| formula | space group | case | method | atomic volume [Å³ per atom] | experiment |
|---|---|---|---|---|---|
| triclinic scandium aluminum gallium oxide Sc4Al3GaO12 | P-1 | - | HSE | 9.4 | - |
| cubic Y-Mg-La compound YMgLa2 | Fm-3m | - | GGA-PBEsol | 31.3 | - |
| orthorhombic Hf-Co-Zn compound HfCoZn | Cmcm | +0.75% axial strain in the [100] direction | rMS-RPBEl | 14.8 | - |
| monoclinic Ag-Al compound Ag4Al | C2/m | - | r²SCAN | 16.8 | - |
| ω-Zr | P6/mmm | - | GGA-PBEsol | 22.2 | Zr (Im-3m): volume 23.72 Å³/atom (diffraction) |
| tetragonal Zr-Ir-Zn compound ZrIr2Zn | P4/mmm | (110) biaxial strain, ε = +0.75% | PET-OMat-S (machine-learned potential) | 16.0 | - |
| trigonal WMoSi2C4 | P3m1 | -1% axial strain in the [0001] direction | GGA-PBEsol | 11.3 | - |
| trigonal Sn3Ge2Si3 | P3m1 | at 1.5 gigapascals | r²SCAN | 25.4 | - |
| monoclinic InGa2AlAs2P2 | P2 | - | PET-OMat-S (machine-learned potential) | 23.6 | - |
| Zr4AgGa | I422 | -2.4% uniaxial strain along [100] | MACE-MPA-0 (machine-learned potential) | 21.2 | - |
| AgLaTe2 | R-3m | - | PET-OMat-S+D3(BJ) (machine-learned potential) | 30.2 | - |
| cubic Ir-Cu-Ga compound Ir2CuGa | Fm-3m | - | r2SCAN+D3(BJ) | 13.1 | - |
| β-MoGe2 | I4/mmm | -0.8% uniaxial strain along [001] | GGA-PBEsol | 14.8 | unstrained MoGe2 (Pnma): volume 15.65 Å³/atom (diffraction) |
| tetragonal indium gallium nitride In4GaN5 | I-4 | - | GGA-PBEsol | 14.6 | - |
| cubic Mg-Au-Cu-Ga compound MgAuCuGa | F-43m | - | BLYP | 17.0 | - |
| cubic Mg-Zr-Ru-Rh compound MgZrRuRh | F-43m | - | r2SCAN-L | 16.2 | - |
| chalcopyrite AgTlSe2 | - | - | PET-OMAD-S (machine-learned potential) | 28.4 | AgTlSe2 (P-31m): volume 28.01 Å³/atom (diffraction) |
| trigonal Mg2Al2Te4Se | P-3m1 | - | rVV10 | 29.4 | - |
| orthorhombic potassium aluminum hydride KAlH2 | Cmcm | - | r²SCAN | 19.2 | - |
| RuS2 | P42/mnm | - | MACE-MPA-0 (machine-learned potential) | 17.5 | RuS2 (Pa-3): volume 14.72 Å³/atom (diffraction) |
| tetragonal cesium lithium zinc oxide CsLiZnO2 | I-4m2 | - | GGA-PBEsol | 14.8 | - |
| hexagonal SiSn | P63mc | - | PET-OMAD-S (machine-learned potential) | 26.9 | - |
| rhombohedral yttrium chromium fluoride YCrF6 | R-3 | (0001) biaxial strain, ε = -1.5% | GGA-PBEsol | 16.2 | - |
| rhombohedral CrSiTe3 | R-3 | - | DFT-LDA | 26.2 | - |